DFT results

According to DFT (r2SCAN), UNpSe5 [Pmmn] has a V/N of 23.5 Å³ per atom.
At the DFT (r2SCAN) level, NbNdO4 [C2/c] shows a V/N of 13.4 Å³ per atom. Experiment gives NbNdO4 (C2/c) a volume of 13.14 Å³/atom (diffraction).
According to DFT (r2SCAN), AlNiSc [Imma] has a V/N of 15.3 Å³ per atom.
At the DFT (r2SCAN) level, half-Heusler SnNiTi [F-43m] shows a V/N of 17.2 Å³ per atom. As measured, it has a volume of 17.47 Å³/atom (diffraction).
At the DFT (PBE) level, Ba2PN3 [Cmcm] shows a V/N of 17.5 Å³ per atom.
According to hybrid DFT (HSE06), T2-MgAl2C2 [P-3m1] has a V/N of 11.3 Å³ per atom. In experiments on it, the volume is 11.49 Å³/atom (298 K, diffraction).
According to r2SCAN+rVV10, NH4MnF3 [P-4m2] has a V/N of 8.2 Å³ per atom.
At the DFT (PBE) level, Fe5Ti2 [P6/mmm] shows a V/N of 12.7 Å³ per atom.
At the DFT (r2SCAN) level, BaSiN2 [Cmce] shows a V/N of 15.2 Å³ per atom. In the lab, it shows a volume of 15.09 Å³/atom (150 K, diffraction).
At the DFT (r2SCAN) level, Ta2Pb5O8I4 [P1] shows a V/N of 23.4 Å³ per atom.
At the r2SCAN+rVV10 level, Bi2Mn2Se5 [P-3m1] shows a V/N of 24.9 Å³ per atom.
According to DFT (r2SCAN), NaCl [P63/mmc] has a V/N of 26.9 Å³ per atom. Measurements on NaCl (Fm-3m) find a volume of 22.19 Å³/atom (diffraction).
According to DFT (r2SCAN), BiCaK [F-43m] has a V/N of 41.0 Å³ per atom.
According to DFT (PBE), Zn2La [Imma] has a V/N of 22.5 Å³ per atom. Experimentally, Zn2La (Imma) has a volume of 23.00 Å³/atom (diffraction).
At the r2SCANh level, CrScF5 [P-1] shows a V/N of 14.7 Å³ per atom.
According to r2SCAN+U, Fe4Na5O9 [P-3m1] has a V/N of 10.8 Å³ per atom.
At the DFT (PBE) level, quaternary Heusler SnNiCoMn shows a V/N of 13.8 Å³ per atom.
At the DFT (r2SCAN) level, ThPb [Amm2] shows a V/N of 31.0 Å³ per atom. In experiments on ThPb (I41/amd), the volume is 29.15 Å³/atom (diffraction).
According to DFT (r2SCAN), NaRuP2O8 [R-3] has a V/N of 12.7 Å³ per atom.
At the r2SCAN+rVV10 level, CrSbO4 [I41md] shows a V/N of 10.7 Å³ per atom.
According to DFT (PBE), Zr4Ga2As3S3 [Cmm2] has a V/N of 18.3 Å³ per atom.
According to DFT (r2SCAN), AuMg7 [Im-3m] has a V/N of 20.4 Å³ per atom.
According to DFT (r2SCAN), Ir2NiCoFe4 [R-3m] has a V/N of 12.7 Å³ per atom.
According to r2SCAN+rVV10, BiB3S4Cl [P-1] has a V/N of 18.4 Å³ per atom.
According to DFT (r2SCAN), Mg3O8 [R-3m] has a V/N of 10.8 Å³ per atom.
According to DFT (r2SCAN), MnGd2Te4 [Fd-3m] has a V/N of 35.1 Å³ per atom.
According to DFT (r2SCAN), Cs6SrS4 [P63mc] has a V/N of 41.8 Å³ per atom.
According to r2SCAN+U, Li3Ni2O2F3 [I4/mmm] has a V/N of 8.6 Å³ per atom.
At the DFT (r2SCAN) level, BeGd2O4 [Pna21] shows a V/N of 11.4 Å³ per atom.
At the DFT (PBE) level, As2O3 [Pnn2] shows a V/N of 14.8 Å³ per atom. As measured, As2O3 (P21/c) has a volume of 15.30 Å³/atom (diffraction).
According to r2SCAN+rVV10, In2AuAgTe4 [Pbam] has a V/N of 31.3 Å³ per atom.
At the HSEsol level, KMgAlSb2 [I-4m2] shows a V/N of 29.8 Å³ per atom.